Computed values

compound, symmetry, system, experiment, method, remark, result
cubic perovskite TiSrO3, -, -, -, DFT (PBE), doubtful, orientationally averaged effective hole mass (harmonic average) 1.191 m_0
Li3Ga, Fm-3m, +1% uniaxial strain along [111], -, rev-vdW-DF2, -, DOS within ~0.2 eV of E_F 0.402 states/eV per atom; average Fermi velocity 8.027 10⁵ m/s
cubic SnK2Br6, Fm-3m, -, "a = 10.5 Å (J1_1 (K2PtCl6 type), diffraction); SnK2Br6 (phase not stated): density = 3.783 g/cm³", DFT (r2SCAN), -, mass density 3.733 g/cm3; mean nearest-neighbor separation 2.870 Å; a 10.64 Å; average of the 6 shortest interatomic distances from the Sn site 2.616 Å
Li2H6SeSO10, P1, -, -, DFT (PBEsol), doubtful, average volume per atom 9.9 Å3/atom
theta-Al2O3, -, +4.5% uniaxial strain along [010], "Al2O3 (C2/m): a = 11.795, b = 2.91, c = 5.621 Å (powder, diffraction structure refinement, on the paper's own axes); unstrained Al2O3 (θ, C2/m): density = 3600 kg/m³, or 3.6 g/cm³ (approximate value)", DFT (PBE), -, a 11.69 Å; cell parameter along the b axis 3.074 Å; c-axis length 5.680 Å; mass density 3.426 g/cm3; mean nearest-neighbor separation 1.806 Å; shortest center-to-vertex distance in the Al coordination polyhedron 1.774 Å
Cd4S3Se, P3m1, -, -, PBE+D3(BJ), -, orientationally averaged effective hole mass (harmonic average) 0.341 m_0
Ni7Pd2Fe2Mn, Pmm2, -, -, DFT (PBE), -, average volume per atom 12.1 Å3/atom
YB4, P4/mbm, -, -, DFT (PBEsol), -, DOS within ~0.4 eV of E_F 0.111 states/eV per atom
MnFe2Pt4Ni5, Pmm2, -, -, PET-OMat-S (machine-learned potential), -, lowest optical-branch frequency at the BZ center (negative for an imaginary mode) 75.80 cm-1
In2SiGeO7, Cm, -, -, GLLB-SC, -, theoretical E_g (direct) 4.993 eV
Ge3Si5, Pm, "-2.4% uniaxial strain along [100], other dimensions held", -, GFN1-xTB (tight binding), doubtful: the gap is so narrow that the bands may be crossed or inverted, theoretical band gap 0.07 eV
3R-MoSe2, R3m, "-3% biaxial strain in the (0001) plane, other dimensions held", -, DFT (LDA), -, total energy per atom referenced to zero strain 29.04 meV/atom; average in-plane stress (σ_xx + σ_yy)/2 (tensile > 0) -8.370 GPa